Ca2SrO3 in P-3m1, no. 164 by HSE06 → lattice thermal conductivity κ_a at 300 K (Boltzmann transport, HSE06 hybrid functional) 9.17 W/mK, lattice thermal conductivity κ_b at 300 K from HSE06 BTE calculations 9.17 W/mK, lattice part of the thermal conductivity parallel to c at 300 K (Boltzmann transport theory, HSE06 hybrid DFT) 7.80 W/mK, MFP below which phonons contribute 50% of κ_lat at 300 K (HSE06, BTE) 29.2 nm, mean phonon thermal conductivity κ_ph at 300 K for isotopically pure material (Boltzmann transport, HSE06) 8.78 W/mK, 4ph share of the total scattering rate of heat-carrying phonons at 300 K (HSE06 phonon BTE) 6.8 %
Sr2Ge3O8 in P63mc by HSE06 → lattice thermal conductivity κ_a at 300 K (Boltzmann transport, HSE06 hybrid functional) 3.61 W/mK, lattice thermal conductivity κ_b at 300 K from HSE06 BTE calculations 3.61 W/mK, lattice part of the thermal conductivity parallel to c at 300 K (Boltzmann transport theory, HSE06 hybrid DFT) 3.70 W/mK, MFP below which phonons contribute 50% of κ_lat at 300 K (HSE06, BTE) 28.5 nm, mean phonon thermal conductivity κ_ph at 300 K for isotopically pure material (Boltzmann transport, HSE06) 3.67 W/mK, 4ph share of the total scattering rate of heat-carrying phonons at 300 K (HSE06 phonon BTE) 2.5 %
calciotantite (Ta4CaO11) by HSE06 → lattice thermal conductivity κ_a at 300 K (Boltzmann transport, HSE06 hybrid functional) 1.82 W/mK, lattice thermal conductivity κ_b at 300 K from HSE06 BTE calculations 1.82 W/mK, lattice part of the thermal conductivity parallel to c at 300 K (Boltzmann transport theory, HSE06 hybrid DFT) 2.99 W/mK, MFP below which phonons contribute 50% of κ_lat at 300 K (HSE06, BTE) 14.5 nm, mean phonon thermal conductivity κ_ph at 300 K for isotopically pure material (Boltzmann transport, HSE06) 2.24 W/mK, 4ph share of the total scattering rate of heat-carrying phonons at 300 K (HSE06 phonon BTE) 16.7 %
wurtzite ZnTe in P63mc, no. 186 by HSE06 → lattice thermal conductivity κ_a at 300 K (Boltzmann transport, HSE06 hybrid functional) 14.88 W/mK, lattice thermal conductivity κ_b at 300 K from HSE06 BTE calculations 14.88 W/mK, lattice part of the thermal conductivity parallel to c at 300 K (Boltzmann transport theory, HSE06 hybrid DFT) 15.43 W/mK, MFP below which phonons contribute 50% of κ_lat at 300 K (HSE06, BTE) 279.9 nm, mean phonon thermal conductivity κ_ph at 300 K for isotopically pure material (Boltzmann transport, HSE06) 15.59 W/mK, 4ph share of the total scattering rate of heat-carrying phonons at 300 K (HSE06 phonon BTE) 18.8 % [experimental value: ZnTe (F-43m): thermal conductivity = 18 W/(m K) (300 K), thermal conductivity = 0.18 W/(cm K) (300 K, lattice part)]